Simulation summary

formula	space group	method	result	lab value
A15 Nb₃Al	Pm3̄n	vdW-DF2	lattice parameter a 5.287 angstrom	a = 5.187 Å (A15, pressed powder fired in helium)
CsCdAuS2	Cmme	optB88-vdW	lattice parameter a 6.630 angstrom; cell length b 13.890 angstrom; unit-cell parameter c 6.173 angstrom	a = 6.583, b = 14.055, c = 6.037 Å (diffraction, on the paper's own axes)
double perovskite Sr₂YTaO₆	-	r2SCAN+D3	lattice parameter a 5.790 angstrom; cell length b 5.867 angstrom; unit-cell parameter c 10.042 angstrom; angle between the a and c axes 125.03 deg	-
ferruccite (NaBF₄)	-	r2SCAN+D4	lattice parameter a 6.739 angstrom; cell length b 6.060 angstrom; unit-cell parameter c 6.742 angstrom	a = 6.842, b = 6.272, c = 6.795 Å (293 K, synchrotron powder XRD, on the paper's own axes)
Ca5(PO4)3F	P63/m	GGA-PBE	lattice parameter a 9.503 angstrom; unit-cell parameter c 6.913 angstrom	a = 9.39, c = 6.89 Å (apatite)
Tl2TeBr6	P4/mnc	rVV10	lattice parameter a 7.317 angstrom; unit-cell parameter c 11.179 angstrom	a = 7.468 Å (X-ray powder diffraction)
Lu1 Si1	Cmcm	MS2	lattice parameter a 4.140 angstrom; cell length b 10.185 angstrom; unit-cell parameter c 3.720 angstrom	a = 4.15, c = 3.75 Å (on the paper's own axes)
CeNi2Al3	P6/mmm	r2SCAN0	lattice parameter a 5.334 angstrom; unit-cell parameter c 3.992 angstrom	a = 5.28, c = 4.04 Å (CaCu5 type superstructure)
chalcopyrite ZnSiAs2	I-42d	r²SCAN	lattice parameter a 5.606 angstrom; unit-cell parameter c 10.926 angstrom	a = 5.61, c = 10.88 Å
Bi2 Pb3 S6	Cmcm	vdW-DF2	lattice parameter a 4.241 angstrom; cell length b 14.048 angstrom; unit-cell parameter c 21.445 angstrom	a = 4.09, b = 13.58, c = 20.51 Å (diffraction, on the paper's own axes)
Cs1 Li1 O4 S1	Pnma	vdW-DF3-opt2	lattice parameter a 8.540 angstrom; cell length b 5.447 angstrom; unit-cell parameter c 9.576 angstrom	a = 8.82, b = 5.456, c = 9.456 Å (diffraction, on the paper's own axes)
skutterudite RhAs₃	-	BEEF-vdW	lattice parameter a 8.623 angstrom	a = 8.443 Å